First-principles data

Within PBE+D3(BJ), monoclinic titanium trisulphide (TiS<sub>3</sub>) (P2<sub>1</sub>/m) (under biaxial strain of +1.5% in the (001) plane) is found to have a lattice parameter along the a axis of 4.971 Å, a unit cell dimension b of 3.426 Å, a cell parameter along the c axis of 8.611 Å, a volumetric mass density of 3.288 g/cm^3, an average nearest-neighbor distance ⟨d<sub>NN</sub>⟩ of 2.250 Å and a minimum first-shell distance around Ti of 2.458 Å. In experiments on TiS3 (P21/m), a = 4.973, b = 3.405, c = 8.815 Å (powder XRD at room temperature, on the paper's own axes). In experiments on unstrained TiS3 (P21/m), the density is 3.25 g/cm³ (x-ray).
cubic SrTiO3 (Pm-3m) was studied in GGA-PBEsol, where its volume per atom equals 12 Å³ per atom. In experiments on SrTiO3 (Pm-3m), the volume is 11.91 Å³/atom (diffraction).
trigonal PtAgSn<sub>2</sub> (P-3m1) was studied in GGA-PBE, where its volumetric mass density equals 9.989 g/cm^3, its average nearest-neighbor distance ⟨d<sub>NN</sub>⟩ equals 2.786 Å, its lattice parameter along the a axis equals 4.260 Å, its cell parameter along the c axis equals 5.717 Å and its mean distance between the silver site and the 8 closest atoms equals 2.915 Å.
Within GGA-PBE, cubic Fe<sub>3</sub>Sn (Fm-3m) (without spin polarization) is found to have a total energy with respect to the ferromagnetically initialised solution of 499.6 meV per Fe atom.
Within r²SCAN, an ultrathin sheet of WNbSTe<sub>3</sub> is found to have an electronic density of states near the Fermi level (within about 0.2 eV) of 0.399 states/eV per atom.
Within LDA, hexagonal germanium oxide (GeO<sub>2</sub>) (P6<sub>4</sub>22) is found to have a volume per atom of 16 Å³ per atom. Measurements on GeO2 (P42/mnm) find a volume of 9.23 Å³/atom (diffraction).
barium monoferrite (BaFe<sub>2</sub>S<sub>4</sub>) (under uniaxial strain of +2% in the [100] direction, other dimensions fixed) was studied in GGA-PBE, where its maximum spin magnetic moment on a single atom equals 2.617 Bohr magnetons, its strain energy E<sub>s</sub> equals 0.960 meV atom⁻¹ and its uniaxial tensile stress (negative in compression) equals 0.834 GPa.
Within GGA-PBE, trigonal Mg<sub>2</sub>Zn<sub>4</sub>S<sub>5</sub>Se (P3m1) is found to have a hole eff. mass (directional harmonic avg.) of 0.652 m_e.
Ni2GeSi (Pmn21) (-1.5% biaxial strain in the (001) plane) was studied in WC (remark: doubtful), where its electronic density of states near the Fermi level (within about 0.2 eV) equals 0.330 states/eV per atom.
rutile (titanium(IV) oxide) (+1.5% biaxial strain in (001), no Poisson relaxation) was studied in SevenNet-l3i5 (machine-learned potential) (remark: without LO-TO splitting), where its highest-frequency Γ mode without LO–TO splitting equals 728 cm-1. Measurements on unstrained TiO2 (rutile, P42/mnm) find a highest zone-centre phonon of 826 cm⁻¹ (B2g, highest Raman-active mode).
hexagonal magnesium monosulfide (MgS) (P6<sub>3</sub>mc) was studied in GGA-PBEsol, where its volumetric mass density equals 2.077 g/cm^3, its average nearest-neighbor distance ⟨d<sub>NN</sub>⟩ equals 2.445 Å, its lattice parameter along the a axis equals 4.000 Å, its cell parameter along the c axis equals 26.01 Å and its mean distance between the magnesium site and the 4 closest atoms equals 2.446 Å. In experiments on MgS (cubic, Fm-3m), the density is 2.68 g/cm³ (298 K).
rhombohedral YFe<sub>3</sub> (R-3m) (under biaxial strain of -1% in the (0001) plane) was studied in GGA-PBEsol, where its lattice parameter along the a axis equals 4.932 Å, its cell parameter along the c axis equals 23.99 Å, its volumetric mass density equals 7.585 g/cm^3, its average nearest-neighbor distance ⟨d<sub>NN</sub>⟩ equals 2.519 Å, its minimum first-shell distance around Y equals 2.847 Å and its longest Y bond length in the first coordination shell equals 3.404 Å. In the lab, unstrained YFe3 (PuNi3 type, R-3m) shows a = 5.133, c = 24.6 Å.